Formula & Space group & Case & Theory & Remark & Result & expt. \\
\hline
wurtzite AlN & P63mc & -1.5% biaxial strain in the (0001) plane & MACE-MPA-0 (machine-learned potential) & - & V/N 10.5 Å³/atom & unstrained AlN (P63mc): volume 10.43 Å³/atom (diffraction) \\
orthorhombic AuCoGeSi & No. 31 & (010) in-plane biaxial strain of -2.4% & rev-vdW-DF2 & - & near-Fermi-level density of states (DOS, window half-width ≈ 0.2 eV) 0.366 states/eV per atom & - \\
trigonal CaLi2O4Sn & No. 164 & - & SevenNet-l3i5 (machine-learned potential) & doubtful: it includes the strain energy of another functional's geometry & formation energy per atom -1.89 eV per atom & - \\
orthorhombic ordered In0.2Ga0.2Al0.6As & No. 44 & - & GFN1-xTB (tight binding) & - & V/N 22.9 Å³/atom & - \\
orthorhombic Co5RuTaTi & No. 25 & (100) in-plane biaxial strain of +2% & DFT-r2SCAN & - & maximum distance from Ti to its first-shell neighbors 2.628 Å; out-of-plane strain ε_⊥ for the (100) orientation -2.051 % & - \\
trigonal BaO9Sn3Sr2 & No. 164 & - & PET-OMat-S (machine-learned potential) & without LO-TO splitting & maximum zone-center phonon frequency (no LO-TO splitting) 747 cm^-1 & - \\
monoclinic Co2NiS2Sn2 & No. 12 & - & MACE-MPA-0 (machine-learned potential) & without LO-TO splitting & maximum zone-center phonon frequency (no LO-TO splitting) 368 cm^-1 & - \\
monoclinic ordered Al0.5In0.5N & No. 8 & (001) in-plane biaxial strain of +0.75% & DFT-PBEsol & - & lowest zone-center optical phonon frequency (negative if imaginary) 94.09 cm^-1 & - \\
hexagonal Al6IrRh & No. 187 & - & DFT-r2SCAN & - & V/N 14.3 Å³/atom & - \\
cubic NbO3Pb & No. 221 & - & PET-OMAD-S (machine-learned potential) & - & K_0 177 GPa & - \\
tetragonal ordered KTa0.5Nb0.5O3 & No. 99 & - & HSE06@PBE & - & theoretical E_gap 3.47 eV & KTa0.5Nb0.5O3 (alloy): band gap 3.6 eV \\
monoclinic ordered ZnS0.5Se0.5 & No. 8 & (100) in-plane biaxial strain of -1% & DFT-PBEsol & - & maximum distance from Zn to its first-shell neighbors 2.430 Å; out-of-plane strain ε_⊥ for the (100) orientation 0.661 % & - \\